Within LDA, PdAuO2 in R-3m, No. 166 (same cell size and shape as PdGaO2) is found to have a calculated band gap of 0.00 eV.

Cd3Zn3SeTe5 in P3m1 (+1% uniaxial strain along [0001]) was studied in PBEsol, where its lowest optical phonon at the zone centre (negative if imaginary) equals 20.51 cm⁻¹.

H3F2 in P1, No. 1 (at 6 gigapascals) was studied in vdW-DF-cx, where its volume equals 7.6 Å³/atom.

SrCuAgGeS3Se in P1, No. 1 (at 8 gigapascals) was studied in PBEsol, where its volume equals 18.7 Å³/atom.

Within r2SCAN, ordered InP0.25As0.25Sb0.5 in R3m, No. 160 is found to have a lattice constant a of 4.442 Å, a lattice constant c of 43.62 Å, a density of 5.404 g/cm³ and a mean distance to the nearest neighbour of 2.677 Å.

Within BLYP, RuPtRhAl3 in Amm2, No. 38 is found to have a formation energy of -0.76 eV/atom.

MgMoCl6 in R-3, No. 148 was studied in PBEsol, where its bulk modulus equals 28 GPa.

Experimentally, Mg0.5Zn0.5O (alloy) has a band gap of 4.5 eV (film). MgZnO2 in R-3m (+5.4% shear strain between [0001] and [11-20]) was studied in RS-DDH, where its calculated band gap equals 5.11 eV.

Within r²SCAN+SOC, ordered Zr0.25Ti0.75Si in Pm, No. 6 is found to have a density of states within about 0.2 eV of the Fermi level of 0.278 states/eV per atom.

Within rev-vdW-DF2, LaAsO4 in I41/a is found to have a volume of 13.4 Å³/atom.

Within r2SCAN, RbCdLaF6 in P312, No. 149 is found to have a mean electron effective mass of 0.65 m_e.

Within r²SCAN+rVV10, LaScIn2O6 in R-3, No. 148 (+1.6% [11-20] uniaxial strain) is found to have an energy relative to the unstrained cell of 2.163 meV/atom and a uniaxial stress, positive in tension of 2.899 GPa.

Within LDA, SrPbHf2O6 in Imm2, No. 44 is found to have a volume of 13.3 Å³/atom.

In the lab, SrHfO3 (Pnma) shows a band gap of 6.1 eV (film, spectroscopic ellipsometry). Within TPSSh, strontium hafnate (SrHfO3) in R-3, No. 148 ((0001) plane strained biaxially by -1%) is found to have a calculated smallest direct gap of 5.853 eV.

Within r2SCAN, Cs2Rb2OIBr in I4mm, No. 107 is found to have a formation energy of -1.64 eV/atom.

In2Ni2Te in P-6m2, No. 187 was studied in r2SCAN, where its elastic constant C13 equals 58.57 GPa, its elastic constant C33 equals 125.1 GPa, its elastic constant C44 equals 13.51 GPa, its largest spin moment on one atom equals 0.352 μB, its Poisson's ratio (Hill average) equals 0.375 and its longitudinal speed of sound in a polycrystal equals 3.857 km/s.